Calculated properties

Within Boltzmann equation in PET-MAD, on a structure that the potential relaxed and DFT didn't, Ba<sub>8</sub>Y<sub>6</sub>OF<sub>32</sub> in R3, rhombohedral (temperature: 300) is found to have an off-diagonal share of the lattice thermal conductivity at 300 K in an MLIP-based BTE calculation of 42.01 %, a fractional four-phonon scattering rate Γ<sub>4</sub>/Γ<sub>tot</sub> of heat-carrying phonons at 300 K from the Boltzmann transport equation (BTE) using an ML interatomic potential of 6.2 %, a phonon MFP at 50% of cumulative κ<sub>L</sub> at 300 K from the Boltzmann transport equation with an MLIP of 19.0 nm, a MLIP lattice thermal conductivity in the a direction at 300 K from the phonon BTE of 1.18 W/(m·K), a MLIP-based phonon thermal conductivity in the b direction at 300 K from Boltzmann transport theory of 1.18 W/(m·K) and a κ<sub>L</sub>,c(300 K) from MLIP + phonon BTE of 1.32 W/(m·K). Within Boltzmann equation in PET-MAD, on a structure that the potential relaxed and DFT didn't, LiNi<sub>3</sub>CoO<sub>8</sub> in R-3m, rhombohedral (temperature: 300) is found to have an off-diagonal share of the lattice thermal conductivity at 300 K in an MLIP-based BTE calculation of 1.09 %, a fractional four-phonon scattering rate Γ<sub>4</sub>/Γ<sub>tot</sub> of heat-carrying phonons at 300 K from the Boltzmann transport equation (BTE) using an ML interatomic potential of 6.3 %, a phonon MFP at 50% of cumulative κ<sub>L</sub> at 300 K from the Boltzmann transport equation with an MLIP of 89.5 nm, a MLIP lattice thermal conductivity in the a direction at 300 K from the phonon BTE of 32.42 W/(m·K), a MLIP-based phonon thermal conductivity in the b direction at 300 K from Boltzmann transport theory of 32.42 W/(m·K) and a κ<sub>L</sub>,c(300 K) from MLIP + phonon BTE of 24.24 W/(m·K). Within Boltzmann equation in PET-MAD, on a structure that the potential relaxed and DFT didn't, zeta-vanadia in C2/m, monoclinic (temperature: 300) is found to have an off-diagonal share of the lattice thermal conductivity at 300 K in an MLIP-based BTE calculation of 13.74 %, a fractional four-phonon scattering rate Γ<sub>4</sub>/Γ<sub>tot</sub> of heat-carrying phonons at 300 K from the Boltzmann transport equation (BTE) using an ML interatomic potential of 13.0 %, a phonon MFP at 50% of cumulative κ<sub>L</sub> at 300 K from the Boltzmann transport equation with an MLIP of 14.1 nm, a MLIP lattice thermal conductivity in the a direction at 300 K from the phonon BTE of 2.07 W/(m·K), a MLIP-based phonon thermal conductivity in the b direction at 300 K from Boltzmann transport theory of 6.66 W/(m·K) and a κ<sub>L</sub>,c(300 K) from MLIP + phonon BTE of 2.82 W/(m·K). As measured, V2O5 (Pmmn) has a thermal conductivity of 4.4 W/(m K) (298 K). Cs<sub>2</sub>PbGe in P-42c, tetragonal (temperature: 300) was studied in Boltzmann equation in PET-MAD, on a structure that the potential relaxed and DFT didn't, where its off-diagonal share of the lattice thermal conductivity at 300 K in an MLIP-based BTE calculation equals 47.48 %, its fractional four-phonon scattering rate Γ<sub>4</sub>/Γ<sub>tot</sub> of heat-carrying phonons at 300 K from the Boltzmann transport equation (BTE) using an ML interatomic potential equals 11.7 %, its phonon MFP at 50% of cumulative κ<sub>L</sub> at 300 K from the Boltzmann transport equation with an MLIP equals 21.6 nm, its MLIP lattice thermal conductivity in the a direction at 300 K from the phonon BTE equals 0.18 W/(m·K), its MLIP-based phonon thermal conductivity in the b direction at 300 K from Boltzmann transport theory equals 0.18 W/(m·K) and its κ<sub>L</sub>,c(300 K) from MLIP + phonon BTE equals 0.15 W/(m·K). CsTaO<sub>3</sub> (caesium tantalate) in R-3, rhombohedral (temperature: 300) was studied in Boltzmann equation in PET-MAD, on a structure that the potential relaxed and DFT didn't, where its off-diagonal share of the lattice thermal conductivity at 300 K in an MLIP-based BTE calculation equals 10.15 %, its fractional four-phonon scattering rate Γ<sub>4</sub>/Γ<sub>tot</sub> of heat-carrying phonons at 300 K from the Boltzmann transport equation (BTE) using an ML interatomic potential equals 10.8 %, its phonon MFP at 50% of cumulative κ<sub>L</sub> at 300 K from the Boltzmann transport equation with an MLIP equals 7.0 nm, its MLIP lattice thermal conductivity in the a direction at 300 K from the phonon BTE equals 3.17 W/(m·K), its MLIP-based phonon thermal conductivity in the b direction at 300 K from Boltzmann transport theory equals 3.17 W/(m·K) and its κ<sub>L</sub>,c(300 K) from MLIP + phonon BTE equals 1.02 W/(m·K). Within Boltzmann equation in PET-MAD, on a structure that the potential relaxed and DFT didn't, K<sub>3</sub>NaHf<sub>2</sub>O<sub>6</sub> in C2/m, monoclinic (temperature: 300) is found to have an off-diagonal share of the lattice thermal conductivity at 300 K in an MLIP-based BTE calculation of 7.26 %, a fractional four-phonon scattering rate Γ<sub>4</sub>/Γ<sub>tot</sub> of heat-carrying phonons at 300 K from the Boltzmann transport equation (BTE) using an ML interatomic potential of 7.6 %, a phonon MFP at 50% of cumulative κ<sub>L</sub> at 300 K from the Boltzmann transport equation with an MLIP of 24.5 nm, a MLIP lattice thermal conductivity in the a direction at 300 K from the phonon BTE of 5.62 W/(m·K), a MLIP-based phonon thermal conductivity in the b direction at 300 K from Boltzmann transport theory of 4.87 W/(m·K) and a κ<sub>L</sub>,c(300 K) from MLIP + phonon BTE of 4.12 W/(m·K). In<sub>2</sub>SiTe in I-42d, tetragonal (temperature: 300) was studied in Boltzmann equation in PET-MAD, on a structure that the potential relaxed and DFT didn't, where its off-diagonal share of the lattice thermal conductivity at 300 K in an MLIP-based BTE calculation equals 1.00 %, its fractional four-phonon scattering rate Γ<sub>4</sub>/Γ<sub>tot</sub> of heat-carrying phonons at 300 K from the Boltzmann transport equation (BTE) using an ML interatomic potential equals 19.0 %, its phonon MFP at 50% of cumulative κ<sub>L</sub> at 300 K from the Boltzmann transport equation with an MLIP equals 85.2 nm, its MLIP lattice thermal conductivity in the a direction at 300 K from the phonon BTE equals 5.33 W/(m·K), its MLIP-based phonon thermal conductivity in the b direction at 300 K from Boltzmann transport theory equals 5.33 W/(m·K) and its κ<sub>L</sub>,c(300 K) from MLIP + phonon BTE equals 4.65 W/(m·K). Within Boltzmann equation in PET-MAD, on a structure that the potential relaxed and DFT didn't, Be<sub>3</sub>Se<sub>2</sub>S in I-4m2, tetragonal (temperature: 300) is found to have an off-diagonal share of the lattice thermal conductivity at 300 K in an MLIP-based BTE calculation of 0.20 %, a fractional four-phonon scattering rate Γ<sub>4</sub>/Γ<sub>tot</sub> of heat-carrying phonons at 300 K from the Boltzmann transport equation (BTE) using an ML interatomic potential of 5.0 %, a phonon MFP at 50% of cumulative κ<sub>L</sub> at 300 K from the Boltzmann transport equation with an MLIP of 215.5 nm, a MLIP lattice thermal conductivity in the a direction at 300 K from the phonon BTE of 80.27 W/(m·K), a MLIP-based phonon thermal conductivity in the b direction at 300 K from Boltzmann transport theory of 80.27 W/(m·K) and a κ<sub>L</sub>,c(300 K) from MLIP + phonon BTE of 49.62 W/(m·K). ordered Ga<sub>0.5</sub>Al<sub>0.5</sub>F<sub>3</sub> in R-3, rhombohedral (temperature: 300) was studied in Boltzmann equation in PET-MAD, on a structure that the potential relaxed and DFT didn't, where its off-diagonal share of the lattice thermal conductivity at 300 K in an MLIP-based BTE calculation equals 3.23 %, its fractional four-phonon scattering rate Γ<sub>4</sub>/Γ<sub>tot</sub> of heat-carrying phonons at 300 K from the Boltzmann transport equation (BTE) using an ML interatomic potential equals 6.4 %, its phonon MFP at 50% of cumulative κ<sub>L</sub> at 300 K from the Boltzmann transport equation with an MLIP equals 20.8 nm, its MLIP lattice thermal conductivity in the a direction at 300 K from the phonon BTE equals 10.06 W/(m·K), its MLIP-based phonon thermal conductivity in the b direction at 300 K from Boltzmann transport theory equals 10.06 W/(m·K) and its κ<sub>L</sub>,c(300 K) from MLIP + phonon BTE equals 13.99 W/(m·K). Al2SiO5 in Pbcm (temperature: 300) was studied in Boltzmann equation in PET-MAD, on a structure that the potential relaxed and DFT didn't, where its off-diagonal share of the lattice thermal conductivity at 300 K in an MLIP-based BTE calculation equals 2.97 %, its fractional four-phonon scattering rate Γ<sub>4</sub>/Γ<sub>tot</sub> of heat-carrying phonons at 300 K from the Boltzmann transport equation (BTE) using an ML interatomic potential equals 5.5 %, its phonon MFP at 50% of cumulative κ<sub>L</sub> at 300 K from the Boltzmann transport equation with an MLIP equals 60.7 nm, its MLIP lattice thermal conductivity in the a direction at 300 K from the phonon BTE equals 19.10 W/(m·K), its MLIP-based phonon thermal conductivity in the b direction at 300 K from Boltzmann transport theory equals 17.18 W/(m·K) and its κ<sub>L</sub>,c(300 K) from MLIP + phonon BTE equals 32.06 W/(m·K). Experimentally, Al2SiO5 (sillimanite, Pnma) has a thermal conductivity of 9.1 W/(m K) (293 K). Within Boltzmann equation in PET-MAD, on a structure that the potential relaxed and DFT didn't, In<sub>2</sub>Si<sub>2</sub>O<sub>7</sub> (indium disilicate) in Fd-3m, cubic (temperature: 300) is found to have an off-diagonal share of the lattice thermal conductivity at 300 K in an MLIP-based BTE calculation of 24.95 %, a fractional four-phonon scattering rate Γ<sub>4</sub>/Γ<sub>tot</sub> of heat-carrying phonons at 300 K from the Boltzmann transport equation (BTE) using an ML interatomic potential of 7.2 %, a phonon MFP at 50% of cumulative κ<sub>L</sub> at 300 K from the Boltzmann transport equation with an MLIP of 3.8 nm, a MLIP lattice thermal conductivity in the a direction at 300 K from the phonon BTE of 3.94 W/(m·K), a MLIP-based phonon thermal conductivity in the b direction at 300 K from Boltzmann transport theory of 3.94 W/(m·K) and a κ<sub>L</sub>,c(300 K) from MLIP + phonon BTE of 3.94 W/(m·K). Within Boltzmann equation in PET-MAD, on a structure that the potential relaxed and DFT didn't, HgGa<sub>2</sub>SnAs<sub>4</sub> in I-42m, tetragonal (temperature: 300, grain: 50) is found to have an off-diagonal share of the lattice thermal conductivity at 300 K in an MLIP-based BTE calculation of 1.52 %, a fractional four-phonon scattering rate Γ<sub>4</sub>/Γ<sub>tot</sub> of heat-carrying phonons at 300 K from the Boltzmann transport equation (BTE) using an ML interatomic potential of 11.6 %, a phonon MFP at 50% of cumulative κ<sub>L</sub> at 300 K from the Boltzmann transport equation with an MLIP of 100.9 nm, a MLIP lattice thermal conductivity in the a direction at 300 K from the phonon BTE of 6.32 W/(m·K), a MLIP-based phonon thermal conductivity in the b direction at 300 K from Boltzmann transport theory of 6.32 W/(m·K) and a κ<sub>L</sub>,c(300 K) from MLIP + phonon BTE of 5.19 W/(m·K). NaZnVO<sub>4</sub> in R-3, rhombohedral (temperature: 300) was studied in Boltzmann equation in PET-MAD, on a structure that the potential relaxed and DFT didn't, where its off-diagonal share of the lattice thermal conductivity at 300 K in an MLIP-based BTE calculation equals 59.41 %, its fractional four-phonon scattering rate Γ<sub>4</sub>/Γ<sub>tot</sub> of heat-carrying phonons at 300 K from the Boltzmann transport equation (BTE) using an ML interatomic potential equals 34.8 %, its phonon MFP at 50% of cumulative κ<sub>L</sub> at 300 K from the Boltzmann transport equation with an MLIP equals 2.2 nm, its MLIP lattice thermal conductivity in the a direction at 300 K from the phonon BTE equals 0.91 W/(m·K), its MLIP-based phonon thermal conductivity in the b direction at 300 K from Boltzmann transport theory equals 0.91 W/(m·K) and its κ<sub>L</sub>,c(300 K) from MLIP + phonon BTE equals 0.92 W/(m·K). ZnTiO<sub>3</sub> (zinc metatitanate) in R-3, rhombohedral (temperature: 300) was studied in Boltzmann equation in PET-MAD, on a structure that the potential relaxed and DFT didn't, where its off-diagonal share of the lattice thermal conductivity at 300 K in an MLIP-based BTE calculation equals 9.94 %, its fractional four-phonon scattering rate Γ<sub>4</sub>/Γ<sub>tot</sub> of heat-carrying phonons at 300 K from the Boltzmann transport equation (BTE) using an ML interatomic potential equals 13.4 %, its phonon MFP at 50% of cumulative κ<sub>L</sub> at 300 K from the Boltzmann transport equation with an MLIP equals 26.7 nm, its MLIP lattice thermal conductivity in the a direction at 300 K from the phonon BTE equals 5.99 W/(m·K), its MLIP-based phonon thermal conductivity in the b direction at 300 K from Boltzmann transport theory equals 5.99 W/(m·K) and its κ<sub>L</sub>,c(300 K) from MLIP + phonon BTE equals 5.42 W/(m·K). ScAlSe3 in R3m (temperature: 300) was studied in Boltzmann equation in PET-MAD, on a structure that the potential relaxed and DFT didn't, where its off-diagonal share of the lattice thermal conductivity at 300 K in an MLIP-based BTE calculation equals 0.00 %, its fractional four-phonon scattering rate Γ<sub>4</sub>/Γ<sub>tot</sub> of heat-carrying phonons at 300 K from the Boltzmann transport equation (BTE) using an ML interatomic potential equals 6.0 %, its phonon MFP at 50% of cumulative κ<sub>L</sub> at 300 K from the Boltzmann transport equation with an MLIP equals 53.8 nm, its MLIP lattice thermal conductivity in the a direction at 300 K from the phonon BTE equals 15.70 W/(m·K), its MLIP-based phonon thermal conductivity in the b direction at 300 K from Boltzmann transport theory equals 15.70 W/(m·K) and its κ<sub>L</sub>,c(300 K) from MLIP + phonon BTE equals 1.58 W/(m·K). TaSbO<sub>5</sub> in C2, monoclinic (temperature: 300) was studied in Boltzmann equation in PET-MAD, on a structure that the potential relaxed and DFT didn't, where its off-diagonal share of the lattice thermal conductivity at 300 K in an MLIP-based BTE calculation equals 2.00 %, its fractional four-phonon scattering rate Γ<sub>4</sub>/Γ<sub>tot</sub> of heat-carrying phonons at 300 K from the Boltzmann transport equation (BTE) using an ML interatomic potential equals 3.0 %, its phonon MFP at 50% of cumulative κ<sub>L</sub> at 300 K from the Boltzmann transport equation with an MLIP equals 68.5 nm, its MLIP lattice thermal conductivity in the a direction at 300 K from the phonon BTE equals 8.77 W/(m·K), its MLIP-based phonon thermal conductivity in the b direction at 300 K from Boltzmann transport theory equals 12.12 W/(m·K) and its κ<sub>L</sub>,c(300 K) from MLIP + phonon BTE equals 15.41 W/(m·K). Within Boltzmann equation in PET-MAD, on a structure that the potential relaxed and DFT didn't, Cd2SnSiAs4 in I-4 (temperature: 300, grain: 50) is found to have an off-diagonal share of the lattice thermal conductivity at 300 K in an MLIP-based BTE calculation of 1.01 %, a fractional four-phonon scattering rate Γ<sub>4</sub>/Γ<sub>tot</sub> of heat-carrying phonons at 300 K from the Boltzmann transport equation (BTE) using an ML interatomic potential of 12.2 %, a phonon MFP at 50% of cumulative κ<sub>L</sub> at 300 K from the Boltzmann transport equation with an MLIP of 205.3 nm, a MLIP lattice thermal conductivity in the a direction at 300 K from the phonon BTE of 6.84 W/(m·K), a MLIP-based phonon thermal conductivity in the b direction at 300 K from Boltzmann transport theory of 6.84 W/(m·K) and a κ<sub>L</sub>,c(300 K) from MLIP + phonon BTE of 6.29 W/(m·K). Within Boltzmann equation in PET-MAD, on a structure that the potential relaxed and DFT didn't, LaMoN<sub>3</sub> in Pna2<sub>1</sub>, orthorhombic (temperature: 300) is found to have an off-diagonal share of the lattice thermal conductivity at 300 K in an MLIP-based BTE calculation of 8.63 %, a fractional four-phonon scattering rate Γ<sub>4</sub>/Γ<sub>tot</sub> of heat-carrying phonons at 300 K from the Boltzmann transport equation (BTE) using an ML interatomic potential of 3.9 %, a phonon MFP at 50% of cumulative κ<sub>L</sub> at 300 K from the Boltzmann transport equation with an MLIP of 49.5 nm, a MLIP lattice thermal conductivity in the a direction at 300 K from the phonon BTE of 3.98 W/(m·K), a MLIP-based phonon thermal conductivity in the b direction at 300 K from Boltzmann transport theory of 5.19 W/(m·K) and a κ<sub>L</sub>,c(300 K) from MLIP + phonon BTE of 5.28 W/(m·K). Within Boltzmann equation in PET-MAD, on a structure that the potential relaxed and DFT didn't, Y<sub>2</sub>Ge<sub>2</sub>O<sub>7</sub> (yttrium pyrogermanate) in Fd-3m, cubic (temperature: 300) is found to have an off-diagonal share of the lattice thermal conductivity at 300 K in an MLIP-based BTE calculation of 8.00 %, a fractional four-phonon scattering rate Γ<sub>4</sub>/Γ<sub>tot</sub> of heat-carrying phonons at 300 K from the Boltzmann transport equation (BTE) using an ML interatomic potential of 11.0 %, a phonon MFP at 50% of cumulative κ<sub>L</sub> at 300 K from the Boltzmann transport equation with an MLIP of 48.3 nm, a MLIP lattice thermal conductivity in the a direction at 300 K from the phonon BTE of 7.69 W/(m·K), a MLIP-based phonon thermal conductivity in the b direction at 300 K from Boltzmann transport theory of 7.69 W/(m·K) and a κ<sub>L</sub>,c(300 K) from MLIP + phonon BTE of 7.69 W/(m·K). NiTiSi<sub>2</sub>O<sub>7</sub> in P2<sub>1</sub>, monoclinic (temperature: 300) was studied in Boltzmann equation in PET-OMat, on a structure that the potential relaxed and DFT didn't, where its off-diagonal share of the lattice thermal conductivity at 300 K in an MLIP-based BTE calculation equals 13.55 %, its fractional four-phonon scattering rate Γ<sub>4</sub>/Γ<sub>tot</sub> of heat-carrying phonons at 300 K from the Boltzmann transport equation (BTE) using an ML interatomic potential equals 8.3 %, its phonon MFP at 50% of cumulative κ<sub>L</sub> at 300 K from the Boltzmann transport equation with an MLIP equals 26.5 nm, its MLIP lattice thermal conductivity in the a direction at 300 K from the phonon BTE equals 4.23 W/(m·K), its MLIP-based phonon thermal conductivity in the b direction at 300 K from Boltzmann transport theory equals 3.26 W/(m·K) and its κ<sub>L</sub>,c(300 K) from MLIP + phonon BTE equals 4.12 W/(m·K). Ba<sub>3</sub>Sn<sub>2</sub>O<sub>7</sub> in I4/mmm, tetragonal (temperature: 300) was studied in Boltzmann equation in PET-MAD, on a structure that the potential relaxed and DFT didn't, where its off-diagonal share of the lattice thermal conductivity at 300 K in an MLIP-based BTE calculation equals 5.77 %, its fractional four-phonon scattering rate Γ<sub>4</sub>/Γ<sub>tot</sub> of heat-carrying phonons at 300 K from the Boltzmann transport equation (BTE) using an ML interatomic potential equals 7.0 %, its phonon MFP at 50% of cumulative κ<sub>L</sub> at 300 K from the Boltzmann transport equation with an MLIP equals 28.7 nm, its MLIP lattice thermal conductivity in the a direction at 300 K from the phonon BTE equals 6.47 W/(m·K), its MLIP-based phonon thermal conductivity in the b direction at 300 K from Boltzmann transport theory equals 6.47 W/(m·K) and its κ<sub>L</sub>,c(300 K) from MLIP + phonon BTE equals 3.50 W/(m·K). Within Boltzmann equation in PET-MAD, on a structure that the potential relaxed and DFT didn't, TaBO4 in I41/amd (temperature: 300) is found to have an off-diagonal share of the lattice thermal conductivity at 300 K in an MLIP-based BTE calculation of 1.00 %, a fractional four-phonon scattering rate Γ<sub>4</sub>/Γ<sub>tot</sub> of heat-carrying phonons at 300 K from the Boltzmann transport equation (BTE) using an ML interatomic potential of 3.0 %, a phonon MFP at 50% of cumulative κ<sub>L</sub> at 300 K from the Boltzmann transport equation with an MLIP of 174.6 nm, a MLIP lattice thermal conductivity in the a direction at 300 K from the phonon BTE of 37.39 W/(m·K), a MLIP-based phonon thermal conductivity in the b direction at 300 K from Boltzmann transport theory of 37.39 W/(m·K) and a κ<sub>L</sub>,c(300 K) from MLIP + phonon BTE of 46.46 W/(m·K). Mg3Sb2 in P2/m (temperature: 300) was studied in Boltzmann equation in PET-MAD, on a structure that the potential relaxed and DFT didn't, where its off-diagonal share of the lattice thermal conductivity at 300 K in an MLIP-based BTE calculation equals 35.59 %, its fractional four-phonon scattering rate Γ<sub>4</sub>/Γ<sub>tot</sub> of heat-carrying phonons at 300 K from the Boltzmann transport equation (BTE) using an ML interatomic potential equals 14.9 %, its phonon MFP at 50% of cumulative κ<sub>L</sub> at 300 K from the Boltzmann transport equation with an MLIP equals 3.8 nm, its MLIP lattice thermal conductivity in the a direction at 300 K from the phonon BTE equals 0.49 W/(m·K), its MLIP-based phonon thermal conductivity in the b direction at 300 K from Boltzmann transport theory equals 0.83 W/(m·K) and its κ<sub>L</sub>,c(300 K) from MLIP + phonon BTE equals 0.45 W/(m·K). Experimentally, Mg3Sb2 (P-3m1) has a thermal conductivity of 1.55 W/(m K) (single crystal, in the basal plane, steady state below 300 K) and a thermal conductivity of 2.08 W/(m K) (295 K). Within Boltzmann equation in PET-MAD, on a structure that the potential relaxed and DFT didn't, BaCu<sub>6</sub>O<sub>4</sub> in Pban, orthorhombic (temperature: 300) is found to have an off-diagonal share of the lattice thermal conductivity at 300 K in an MLIP-based BTE calculation of 23.66 %, a fractional four-phonon scattering rate Γ<sub>4</sub>/Γ<sub>tot</sub> of heat-carrying phonons at 300 K from the Boltzmann transport equation (BTE) using an ML interatomic potential of 15.6 %, a phonon MFP at 50% of cumulative κ<sub>L</sub> at 300 K from the Boltzmann transport equation with an MLIP of 5.4 nm, a MLIP lattice thermal conductivity in the a direction at 300 K from the phonon BTE of 1.44 W/(m·K), a MLIP-based phonon thermal conductivity in the b direction at 300 K from Boltzmann transport theory of 1.22 W/(m·K) and a κ<sub>L</sub>,c(300 K) from MLIP + phonon BTE of 0.69 W/(m·K).